Calculated properties

Formula & Space group & System & Theory & Remark & Result & measured \\
\hline
ZrTiO4 & Pmma & (100) surface, 5.8 Å film & LDA+U & - & electron affinity 4.07 eV & - \\
magnesium zinc oxide MgZn₂O₃ & Imm2 & (010) surface plane, 19.4 Å film & revPBE & - & ionization potential (IP) 5.98 eV & - \\
nickel sulfide NiS & Fm-3m & (110) surface plane, 13.2 Å film & r2SCAN & - & work function Φ 4.99 eV & - \\
calcium silver cobalt arsenide CaAgCoAs₂ & I-4m2 & Pd substituting for Co, 1 in 6 & SevenNet-l3i5 (machine-learned potential) & - & energy of substitution -1.37 eV & - \\
δ-AuSn & - & neutral vacant Au site, 32-atom cell, Au-rich & r²SCAN+rVV10 & doubtful: it includes the strain energy of another functional's geometry & formation enthalpy 0.91 eV & - \\
CeAgZnAs2 & P3m1 & neutral Ag-on-As antisite (4-fold site), 30-atom cell, from the pure elements & PET-OMat-S (machine-learned potential) & - & formation enthalpy 2.32 eV & - \\
ordered Ga₀.₅AlIn₀.₅O₃ & R3 & - & SevenNet-l3i5 (machine-learned potential) & - & E_f -2.30 eV atom⁻¹ & - \\
ordered SnS₁.₄Se₀.₆ & Cm & two-dimensional crystal, 2 layers & optB88-vdW & - & computed energy band gap 0.94 eV & bulk SnS1.4Se0.6 (alloy, P-3m1): band gap = 1.8 eV (indirect absorption edge at 5-300 K) \\
RhGe & Pnma & - & PET-OMat-S (machine-learned potential) & - & volume per atom 15.5 Å³/atom & volume = 15.01 Å³/atom (diffraction) \\
Sc3AlInN5 & Imm2 & - & PBE & - & directionally averaged hole effective mass (harmonic mean) 0.468 m0 & - \\
tungsten iridium oxide WIrO₄ & Cmmm & - & PBEsol & - & bulk modulus K 293 GPa & - \\
WSTe & R3m & two-dimensional crystal, 2 layers & r²SCAN+D3(BJ) & doubtful & ionization potential (IP) 3.12 eV & - \\
intermetallic Zr₃V & Fm-3m & - & PBEsol & - & electronic DOS in a window of about ±0.4 eV centered on the Fermi energy 1.591 states/eV per atom; spin polarization near the Fermi level -5.39 %; largest local magnetic moment (spin contribution) 1.739 Bohr magnetons & - \\
β-Si₃N₄ & P6₃/m & (0001) surface plane, 7.3 Å film & PBE & - & electron affinity 3.84 eV & Si3N4 (amorphous): electron affinity = 2.1 eV \\
dhcp Cu & - & (0001) surface plane, 6.2 Å film & PBEsol & - & work function Φ 4.86 eV & Cu (phase not stated): work function = 4.59 eV (one particular crystal face) \\
CSi₃ & R3m & P substituting for Si (next to 3 C), 1 in 21 & PBE+D3 & doubtful: it includes the strain energy of another functional's geometry & energy of substitution 1.01 eV & - \\
thortveitite (Sc2Si2O7) & C2/m & (110) surface, 15.2 Å film & PBEsol & - & surface formation energy 0.96 J m-2 & - \\
NiTeSe & P3m1 & (11-20) surface plane, 7.4 Å film & PBE & doubtful: it includes the strain energy of another functional's geometry & surface formation energy 0.58 J m-2 & - \\
PbGeCSi & P3m1 & - & LDA & - & electronic DOS in a window of about ±0.2 eV centered on the Fermi energy 0.131 states/eV per atom; isotropic shear modulus μ (Hill approximation) 59.93 GPa; Young's modulus E in the Hill approximation 147.7 GPa; C11 185.0 GPa; C12 56.90 GPa; C13 27.94 GPa & - \\
Co & Fm-3m & (110) surface, 13.7 Å film & PBEsol & - & net magnetic moment μ 1.70 Bohr magnetons per atom & - \\
intermetallic Au₆Cu & R-3m & (11-20) surface plane, 5.8 Å film & PBE & - & work function Φ 4.86 eV & - \\
tin platinum sulfide SnPtS₄ & P2/m & - & PBE+D3(BJ) & - & computed energy band gap 0.70 eV & - \\
ZrSnS₂Se₂ & P3m1 & Ga substituting for Sn, 1 in 4 & LDA & - & computed HOMO-LUMO gap 0.000 eV & - \\
YSi₂TaO₈ & I-4 & - & PBEsol & - & bulk modulus K 233 GPa & - \\
CsI3 & Pnma & S substituting for I (4-fold site), 1 in 24 & PBEsol & - & computed maximum bandgap in the neighbourhood of the Fermi energy 1.208 eV; computed HOMO-LUMO gap 0.333 eV & undoped CsI3 (Pnma): band gap = 1.79 eV (single crystal) \\
ordered HgS₀.₅Se₀.₅ & Cm & (010) surface plane, 8.5 Å film & PBE & doubtful: it includes the strain energy of another functional's geometry & surface formation energy 0.16 J m-2 & - \\
Ta₃CN₂ & Amm2 & (010) surface plane, 9.2 Å film & PET-OMAD-S (machine-learned potential) & - & surface formation energy 3.19 J m-2 & - \\
AlBNP & P3m1 & - & MACE-MPA-0 (machine-learned potential) & - & volume per atom 11.7 Å³/atom & - \\
ordered Hf₀.₅Ti₀.₅Si & P2₁/m & (010) surface plane, 5.5 Å film & PBEsol & - & surface formation energy 2.10 J m-2 & - \\
intermetallic MnFe₃ & R-3m & - & MEAM (force field) & - & volume per atom 11.9 Å³/atom & - \\
HfZrTiGeO8 & I-4 & - & PBE & - & computed energy band gap 3.17 eV & - \\
B2 LaZn & - & Al substituting for Zn, 1 in 16 & vdW-DF2 & - & electronic DOS in a window of about ±0.4 eV centered on the Fermi energy 0.933 states/eV per atom & - \\